Simulation summary

| Compound | Symmetry | System | expt. | Functional | Remark | Result |
|---|---|---|---|---|---|---|
| cubic K$_3$Sb | - | - | - | GGA-PBEsol | - | modulus of rigidity (Hill average) 7.45 GPa; polycrystalline Young's modulus (Hill) 19.09 GPa; elastic constant C$_{11}$ 17.62 GPa; elastic constant C$_{12}$ 12.94 GPa; elastic constant C$_{44}$ 15.34 GPa |
| tetragonal CuO$_4$Sn$_2$Zn | P4mm, no. 99 | at a pressure of 0.5 GPa | - | r2SCAN+D3(BJ) | - | relative volume variation -1.232 % |
| hexagonal close-packed La | - | ε$_{biax}$ = +1.6% in the (0001) plane, all other strains zero | - | r²SCAN | doubtful | average electron speed at the Fermi level 3.411 10⁵ m/s |
| TaNiAl2 | I-4m2 | -3% uniaxial strain along [001] | - | EAM (force field) | doubtful: it relaxed to a cell whose proportions differ from the given one's by over 8% | strain energy 1.311 meV/atom; σ (uniaxial, tension positive) -0.923 GPa |
| monoclinic AlInO$_3$ | Cm, no. 8 | - | - | GGA-PBEsol | - | m$_e$* 0.26 m_e |
| rhombohedral AlAs$_2$FeO$_6$ | R3m, no. 160 | - | - | GGA-PBEsol | - | V/N 12.1 A^3/atom |
| trigonal Nd$_2$O$_2$Se | P-3m1, no. 164 | - | - | PBE+D3(BJ)+U | not the ground state | maximum local spin moment 2.840 μB |
| trigonal PtSSe$_3$Ti | P3m1, no. 156 | - | - | rev-vdW-DF2 | - | E$_f$ -0.82 eV per atom |
| monoclinic Cl$_2$Se$_3$ | P2$_1$/c, no. 14 | uniaxial [100] strain of +1.2% | - | PBE+D3(BJ) | doubtful | m$_e$* 1.01 m_e |
| hexagonal N$_3$NbTaV | P-6m2, no. 187 | P-6m2 ordered phase, 0% dissimilar pairs | - | r²SCAN | - | density 10.02 g cm⁻³; nearest-neighbor distance averaged over all atoms 2.168 Å; cell parameter a 2.890 Å; c lattice constant 16.82 Å |
| monoclinic HfNZr | Pm, no. 6 | - | - | AM05 | - | density of states within about 0.4 eV of the Fermi energy 0.468 states/eV per atom |
| kalsilite (AlKO$_4$Si) | P6$_3$, no. 173 | - | volume = 14.35 Å³/atom (diffraction) | SevenNet-l3i5 (machine-learned potential) | - | V/N 15.0 A^3/atom |
| tetragonal CNa$_2$SeZn$_2$ | P4mm, no. 99 | +2.4% axial strain along [001] at fixed cross-section | - | GGA-PBEsol | doubtful | maximum first-shell bond length around sodium 3.090 Å |
| monoclinic CrN$_4$Ti$_2$Zr | P2/m, no. 10 | - | - | PET-OMat-S (machine-learned potential) | - | modulus of rigidity (Hill average) 134.2 GPa; polycrystalline Young's modulus (Hill) 341.6 GPa |
| orthorhombic Al$_3$AsP$_2$ | Pmm2, no. 25 | +1.2% [001]/[100] shear strain | - | HSE06@PBE | - | theoretical band gap 1.98 eV |
| rhombohedral ordered Cd$_{0.5}$Zn$_{0.5}$Te | R3m, no. 160 | - | - | MACE-MPA-0 (machine-learned potential) | - | lowest Γ-point phonon frequency excluding acoustic modes (imaginary reported as negative) 32.10 cm-1 |